L12 Fe3Pt was studied in r²SCAN (remark: doubtful: it includes the strain energy of another functional's geometry), where its formation energy equals -0.12 eV/atom.
Within OFR2, MnB4 [Immm] (+0.5% biaxial strain in the (001) plane) is found to have a theoretical band gap of 0.00 eV.
scandium oxide fluoride [R-3m] was studied in PBEsol, where its shear modulus (Hill average) equals 64.96 GPa, its Young's modulus (Hill average) equals 171.2 GPa, its elastic constant C11 equals 266.2 GPa, its elastic constant C12 equals 116.4 GPa and its elastic constant C13 equals 124.2 GPa.
cupric molybdate [C2/c] was studied in PBEsol (remark: doubtful: two programs disagree under PBEsol), where its density of states within about 0.4 eV of the Fermi level equals 0.210 states/eV per atom.
Within r²SCAN, BaCu2Ga2 [P4/nmm] is found to have a density of states within about 0.2 eV of the Fermi level of 0.458 states/eV per atom.
CoPt2 [Immm] (spins up-down-up-down) was studied in PBEsol+SOC, where its density of states within about 0.4 eV of the Fermi level equals 1.348 states/eV per atom, its largest spin moment on one atom equals 1.788 μB, its largest orbital moment on one atom, in size equals 0.046 μB and its energy relative to the parallel start equals 58.30 meV per Co atom.
Within PBEsol, As2In4NP [P3m1] is found to have a lattice constant a of 4.065 Å, a lattice constant c of 13.42 Å, a density of 5.658 g/cm³ and a mean distance to the nearest neighbour of 2.428 Å.
NiPd6Zn [P4/mmm] was studied in MACE-MPA-0 (machine-learned potential), where its bulk modulus equals 151 GPa.
AgFRaS [P4/nmm] was studied in PBEsol (remark: doubtful), where its static dielectric constant equals 15.8.
Rb2SnClBr5 [I4mm] was studied in r²SCAN, where its formation energy equals -1.55 eV/atom.
Within SevenNet-0 (machine-learned potential), Ti5MoCo4 [P4/mmm] is found to have a lowest optical phonon at the zone centre (negative if imaginary) of 42.79 cm⁻¹.
CdLi5 [P-62m] was studied in PBEsol, where its formation energy equals -0.12 eV/atom.
Within GLLB-SC, Kr [Fm-3m] (remark: doubtful) is found to have a hole mass (harmonic mean over directions) of 3.229 m_e.
W2CoAl3 [R-3m] (+1.5% biaxial strain in the (0001) plane) was studied in MGGAC, where its density of states within about 0.2 eV of the Fermi level equals 0.287 states/eV per atom.
Within PBEsol, caesium silver bismuth chloride double perovskite (-1.5% biaxial strain in the (001) plane) is found to have a volume of 29.9 Å³/atom. In experiments on unstrained Cs2AgBiCl6 (Fm-3m), the volume is 31.43 Å³/atom (293 K, diffraction).
Within DSH, CsF6LiZr [P312] (+3% biaxial strain in the (0001) plane, other dimensions held) is found to have a theoretical band gap of 13.14 eV.